At the PBE level, MnNbO4 (space group I41md) shows a V/N of 11.3 Å3/atom.

According to r2SCAN, NaSbTeSe (space group Pm) has a formation energy from the elements of -0.65 eV/atom.

According to r2SCAN+rVV10, Ta2CSb2 (space group P-3m1) (no spin) has a V/N of 19.1 Å3/atom.

At the HSE06 level, In3Zn2Cu3S8 (space group P-4) shows a calculated band gap Eg of 1.55 eV.

According to r2SCAN+rVV10, Fe3UO6 (space group R-3) has a V/N of 12.0 Å3/atom.

According to r2SCAN, TaBa2TlO6 (space group C2/m) has a net magnetic moment μ of 0.00 μB per atom.

At the r2SCAN+U level, Li2V(PO4)F2 (space group C2) (remark: the magnetic order is undecided) shows a net magnetic moment μ of 0.00 μB per atom.

According to r2SCAN, Co3Y3Sb4 (space group Fdd2) has a density of 7.01 g/cc, a formation energy with respect to competing phases of 221 meV/atom, a cohesive energy (E_coh) of 4.31 eV/atom and a DOS at the Fermi level of 0.13 per eV per atom.

According to r2SCAN, PdUAs2 (space group P4/nmm) has a V/N of 19.4 Å3/atom.

At the r2SCAN+rVV10 level, He2NiO2 (space group R-3m) shows a formation energy from the elements of -0.54 eV/atom.

According to r2SCAN+U, HfCrF6 (space group I4/mmm) has a density of 4.14 g/cc and a formation energy with respect to competing phases of 34 meV/atom.

At the r2SCAN level, PdCo2Ti3Sb3 (space group Imm2) shows a V/N of 17.7 Å3/atom.

According to r2SCAN, PbCdMg4 (space group Amm2) has a formation energy from the elements of -0.05 eV/atom.

At the r2SCAN level, MnTiSb2 (space group P-3m1) shows a maximum local magnetic moment of 3.93 μ_B, a magnetisation μ0M of 0.60 T, a modulus of the electron spin polarization P(EF) of 4 % and a magnetic energy difference ΔE = E_other − EFM (lowest-energy other order) of 31 meV per magnetic atom.

At the r2SCAN level, VMnSe2 (space group Fd-3m) shows a density of 5.65 g/cc, a formation energy with respect to competing phases of 68 meV/atom and a cohesive energy (E_coh) of 4.17 eV/atom.

At the HSE06 level, CsTl4F5 (space group R-3m) shows a formation energy from the elements of -1.88 eV/atom.

At the PBEsol level, BeNi4Y (space group P6/mmm) shows a net magnetic moment μ of 0.00 μB per atom.

According to HSE06, VTlHBr2 (space group Cmcm) has a net magnetic moment μ of 0.00 μB per atom.

According to LDA, Zn2AcGeSi (space group I4mm) has a net magnetic moment μ of 0.00 μB per atom.

According to r2SCAN, Mn5O8 (space group R-3m) has a maximum local magnetic moment of 3.99 μ_B, a magnetisation μ0M of 0.09 T and a magnetic energy difference ΔE = E_other − EFM (lowest-energy other order) of -33 meV per magnetic atom. Measurements on Mn5O8 (C2/m) find an ordered moment of 3.8 μB (for Mn, 9 K, neutron powder diffraction).

At the HSE06 level, VO (space group P-62m) shows a formation energy from the elements of -2.23 eV/atom. In the lab, VO (cubic, Fm-3m) shows a formation enthalpy of -432 kJ/mol.

According to PBEsol, RuO2 (space group P4_2/mnm) has a ρph(300 K) along the most conductive axis of 40.37 μΩ cm, a ρ_max/ρ_min over crystal directions of 1.03, an electron-phonon resistivity at 77 K in the Ziman approximation of 2.49 μΩ cm, a relative temperature coefficient of the electron-phonon resistivity, d(ln ρ)/dT, at room temperature of 0.484 % per K, a Drude relaxation time at room temperature of 9.1 fs and a plasma frequency (PBEsol) of 3.64 eV. As measured, RuO2 (P42/mnm) has a plasma energy of 5.22 eV (Drude term of Drude-Lorentz fit, bulk).

At the r2SCAN+rVV10 level, Li2PdS2 (space group C2/m) shows a V/N of 16.8 Å3/atom.

According to r2SCAN, monoclinic Cu2SiS3 has a net magnetic moment μ of 0.00 μB per atom.